Calculated properties

Within r²SCAN+D4, khatyrkite (Al2Cu) (under 3 GPa pressure) is found to have a density of states N(E) averaged over approximately E_F ± 0.2 eV of 0.309 states/eV per atom. Within GGA-PBEsol, tetragonal ScNi2Si2 in No. 139 is found to have a lattice parameter along the a axis of 3.774 Å, a c-axis length of 9.527 Å, a theoretical density of 5.349 g/cc and an average nearest-neighbor distance of 2.382 Å. As measured, ScNi2Si2 (I4/mmm) has a = 3.806, c = 9.579 Å (tetragonal). Within GGA-PBEsol, cubic Mn3GeC in No. 221 is found to have an atomic volume of 10.5 Å³ per atom. In the lab, Mn3GeC (I4/mcm) shows a volume of 11.68 Å³/atom (diffraction). trigonal MnCoSeTe in No. 156 (under uniaxial strain of +1% in the [0001] direction) was studied in PET-OMat-S (machine-learned potential), where its atomic volume equals 18.4 Å³ per atom. tetragonal ordered Ga0.8Al0.2As in No. 82 was studied in PET-OMat-S (machine-learned potential), where its atomic volume equals 23.8 Å³ per atom. Within PET-OMat-S (machine-learned potential), orthorhombic PtNiSi2 in No. 26 ((010) in-plane biaxial strain of -2%) is found to have a strain energy per atom of 8.877 meV per atom and a mean in-plane stress σ_∥ (positive = tensile) of -5.320 GPa. monoclinic ordered Ga0.5Al0.5N in No. 12 (same cell size and shape as ScAlN2) was studied in r²SCAN, where its wavenumber of the lowest-lying optical phonon at the Brillouin zone centre (negative if imaginary) equals 112.6 1/cm, its mean high-frequency relative permittivity equals 6.701 and its directionally averaged long-wavelength refractive index equals 2.589. Measurements on Ga0.5Al0.5N (alloy, P63mc) find an electronic permittivity of 4.4 (film, in the basal plane, infrared ellipsometry). Within PBE+D4, cubic NaTl in No. 227 (+3% biaxial strain parallel to (110), zero out-of-plane strain) is found to have a density of states N(E) averaged over approximately E_F ± 0.2 eV of 0.446 states/eV per atom, a mean Fermi speed of 6.548 10⁵ m/s, a strain energy per atom of 6.841 meV per atom and a mean in-plane stress σ_∥ (positive = tensile) of 1.183 GPa. Within r²SCAN+D3(BJ), trigonal InGaAl4Sb6 in No. 156 is found to have a directionally averaged hole effective mass (harmonic mean) of 0.169 m₀. Cd3Sn2MgO6 in P4mm was studied in rVV10, where its atomic volume equals 16.9 Å³ per atom. Within non-SCC DFTB (tight binding), trigonal C2Si in No. 156 (-3.6% biaxial strain parallel to (0001), zero out-of-plane strain) (remark: without LO-TO splitting) is found to have a highest optical phonon frequency at Γ of 1234 1/cm. cubic As2Sn2O7 in No. 227 was studied in B3LYP, where its calculated electronic band gap equals 3.96 eV. monoclinic B5N2P2As in No. 8 was studied in GGA-PBE, where its lattice parameter along the a axis equals 15.56 Å, its b-axis lattice constant equals 3.012 Å, its c-axis length equals 4.267 Å, its theoretical density equals 3.778 g/cc, its average nearest-neighbor distance equals 1.731 Å and its lattice angle β of the conventional cell equals 105.8 deg. Within GGA-PBEsol, tetragonal Na4IrO4 in No. 87 (under 15 GPa pressure) (remark: without LO-TO splitting) is found to have a highest optical phonon frequency at Γ of 776 1/cm. monoclinic SrGa2As2 in No. 14 ((001) in-plane biaxial strain of -1%) was studied in HSE06@PBE, where its calculated electronic band gap equals 1.52 eV. L12 Fe3Ni in Pm-3m (-3.6% biaxial strain in the (111) plane) was studied in GGA-PBEsol, where its net magnetic moment μ equals 1.27 μB/atom. FeCo2NiB4 in Pm (-3% biaxial strain in the (100) plane) was studied in MACE-MPA-0 (machine-learned potential), where its atomic volume equals 7.5 Å³ per atom. Within GGA-PBE, orthorhombic Ge9C in No. 44 is found to have a ΔH_f of 0.22 eV/atom. A sheet of HfSSe was studied in GGA-PBEsol, where its electron affinity equals 5.03 eV. Within MS2, orthorhombic CaSrZr2O6 in No. 65 (remark: doubtful: it includes the strain energy of another functional's geometry) is found to have a ΔH_f of -3.44 eV/atom. hexagonal Ta5P6 in No. 193 (+3% uniaxial deformation along [11-20], cell otherwise fixed) was studied in GGA-PBE, where its average nearest-neighbor distance equals 2.524 Å, its min. Ta–1NN distance equals 2.520 Å and its longest center-to-vertex distance in the Ta coordination polyhedron equals 2.610 Å. Within r²SCAN, NaLiBa2Pd2H6 in P-3m1 is found to have a calculated lowest direct bandgap of 2.030 eV. monoclinic Ba2LaTaO6 in No. 12 ((001) in-plane biaxial strain of -2%) was studied in RPBE (remark: doubtful), where its directionally averaged hole effective mass (harmonic mean) equals 2.843 m₀. Within GGA-PBEsol, HfGeSi2O8 in Pmmm (at 10 GPa) is found to have an atomic volume of 9.3 Å³ per atom.